We ran PET-OMAD-S (machine-learned potential) on monoclinic SnZn₄SeTe₄ [Cm] and found that its lowest optical phonon at the zone centre (negative if imaginary) is -51.80 cm⁻¹.
We ran PET-OMat-S (machine-learned potential) on trigonal Ag₂CoAl [P3m1] and found that its bulk modulus is 104 GPa.
When hexagonal VTaSe₄ [P6̄m2] is calculated with PBE+D3(BJ), the theoretical band gap is 0.00 eV.
We ran MACE-MPA-0 (machine-learned potential) on orthorhombic Co₃NiSi₈ [Cmmm] and found that its volume is 13.0 Å³ per atom.
We ran PBE on monoclinic ZrTaWSi₆ [P2] (-0.75% uniaxial strain along [010]) and found that its density of states within about 0.2 eV of the Fermi level is 0.302 states/eV per atom.
We ran PBEsol on orthorhombic CaPbZr₂O₆ [Amm2] and found that its transverse speed of sound in a polycrystal is 3.066 km/s and its elastic Debye temperature is 424.9 K.
When GaC2N [P2221] is calculated with SevenNet-0 (machine-learned potential) (remark: doubtful: it relaxed to a cell whose proportions differ from the given one's by over 8%), the shear modulus (Hill average) is 130.2 GPa, the Young's modulus (Hill average) is 336.0 GPa, the Poisson's ratio (Hill average) is 0.290, the Vickers hardness (empirical estimate) is 19.67 GPa, the longitudinal speed of sound in a polycrystal is 9.019 km/s and the transverse speed of sound in a polycrystal is 4.908 km/s.
We ran PBE on rhombohedral SiGe [R3̄m] and found that its volume is 21.9 Å³ per atom.
When a nanosheet of In₂SeS is calculated with PET-OMAD-S (machine-learned potential), the formation energy is -0.49 eV per atom.
As measured, unstrained Al2O3 (R-3c) has a volume of 8.48 Å³/atom (diffraction). When rhombohedral aluminum(III) oxide [R3̄] (-1.5% biaxial strain in the (0001) plane) is calculated with rigid-ion Morse (force field), the volume is 8.4 Å³ per atom.
In the lab, SnO2 (P42/mnm) shows an electron mass of 0.3 m_e (density-of-states). We ran MS2 on hexagonal tin(IV) oxide [P6₂22] and found that its mean electron effective mass is 0.35 electron masses.
We ran PBEsol on monoclinic Li₂ScBiS₄ [C2/m] and found that its density is 4.297 g/cm³, its mean distance to the nearest neighbour is 2.617 Å, its lattice constant a is 12.33 Å, its lattice constant b is 3.777 Å, its lattice constant c is 6.674 Å and its β of the conventional cell is 99.90 °.